[SCAN] TiNbMoPt in F-43m, no. 216: density of states within about 0.2 eV of the Fermi level = 0.882 states/eV per atom, mean Fermi velocity = 3.345 10⁵ m/s
[HSE06 hybrid DFT] In2TeSe in P4mm, no. 99: bulk modulus = 38 GPa
[GGA-PBEsol] MgCdO2 in Pmmn, no. 59: static permittivity = 20.4
[PBEsol+SOC] PdMnO2 in R-3m, no. 166, in the PdCoO2 lattice: density of states within about 0.2 eV of the Fermi level = 0.480 states/eV per atom, largest spin moment on one atom = 2.097 μB, largest orbital moment on one atom, in size = 0.005 μB
[r2SCAN meta-GGA] Rb2TlGaSe6 in Cm, no. 8: volume = 30.7 Å³ per atom
[GGA-PBEsol] Sc4AlN5 in Immm, no. 71: shear modulus (Hill average) = 161.9 GPa, Young's modulus (Hill average) = 389.4 GPa, Poisson's ratio (Hill average) = 0.203, longitudinal speed of sound in a polycrystal = 10.04 km/s, transverse speed of sound in a polycrystal = 6.132 km/s, elastic Debye temperature = 915.6 K
[rVV10] dimercury difluoride in I4/mmm, no. 139, pressurized to 4 GPa: volume = 17.5 Å³ per atom [measured: HgF (I4/mmm) at ambient pressure: volume = 18.25 Å³/atom (diffraction)]
[mBJ] KCuH2 in I-42d, no. 122: mean electron mass = 0.51 electron masses